DFT results

Crystal; Space group; Case; Method; Remark; Result; lab value
InNbO₄; P4̄m2, tetragonal; -; DFT-PBE; -; conduction-band effective mass 0.71 m0; -
SrZrSe₃; P6₃/mmc, hexagonal; -; PET-OMAD-S (machine-learned potential); without LO-TO splitting; highest Γ-point phonon frequency 295 1/cm; -
Si₂CGe; P3m1, trigonal; (0001) plane strained biaxially by -3%; DFT-PBE; -; "a 3.368 angstrom; c-axis length 18.12 angstrom; ρ 3.942 g/cm3; mean nearest-neighbour distance 2.055 angstrom; distance from germanium to the closest atom in its first coordination shell 2.272 angstrom; distance from Ge to its farthest first-shell neighbor 2.405 angstrom"; -
Zr₆TiGeO₁₆; C2, monoclinic; (001) biaxial strain, ε_∥ = -3.6%, ε_⊥ = 0; rigid-ion Morse (force field); -; "strain energy per atom 56.62 meV/atom; mean in-plane stress (negative in compression) -23.74 GPa"; -
ordered Rb₀.₅Na₀.₅F; R3̄m, rhombohedral; -; GW (G₀W₀@PBE); -; theoretical minimum direct band gap 9.113 eV; -
As2Br2ClI3; -; sheet; DFT-PBE; -; E_f -0.47 eV/atom; -
Pt₂Pd₂GeSi₃; Pm, monoclinic; (001) plane strained biaxially by -1%; DFT-PBEsol; -; "a 5.556 angstrom; cell length b 3.526 angstrom; c-axis length 6.091 angstrom; ρ 10.58 g/cm3; mean nearest-neighbour distance 2.433 angstrom; distance from platinum to the closest atom in its first coordination shell 2.419 angstrom"; -
W₂RhCoAl₄; R3̄m, rhombohedral; external pressure of 12 GPa; LAK; -; "mean density of states in a window of roughly ±0.2 eV centred on E_F 0.542 states/eV per atom; electron spin polarization in an energy window around E_F -70.68 %; largest atomic spin magnetic moment 1.835 μB"; -
AgNCO; R3m; on the lattice of NaNCO; DFT-PBEsol; -; reciprocal of the direction-averaged inverse hole effective mass 1.148 m0; -
AgBiO₂; R3̄m, rhombohedral; (0001) plane strained biaxially by +0.5%; PBE+D3(BJ); -; "reciprocal of the direction-averaged inverse hole effective mass 1.524 m0; strain energy per atom 0.293 meV/atom; mean in-plane stress (negative in compression) 0.487 GPa"; -
ordered Ge₀.₅Sn₀.₅O; -; 2D sheet; DFT-PBE; -; E_vac − E_CBM 2.54 eV; -
In₂Al₃Sb₂As₃; R3m, rhombohedral; -; optB86b-vdW; doubtful: it includes the strain energy of another functional's geometry; E_f -0.22 eV/atom; -
Li₄Cd₂PbSn; R3̄m, rhombohedral; -; DFT-PBE; -; mean atomic volume 19.6 Å³ per atom; -
beta-Co; -; -; DFT-PBE; -; mean atomic volume 10.9 Å³ per atom; volume = 11.17 Å³/atom (diffraction)
SnPb₃O₄; I4mm, tetragonal; (001) biaxial strain, ε_∥ = +2.4%, ε_⊥ = 0; SCAN; -; theoretical minimum direct band gap 2.004 eV; -
SrMgHfTiO₆; F4̄3m, cubic; -; DFT-PBEsol; -; E_f -2.94 eV/atom; -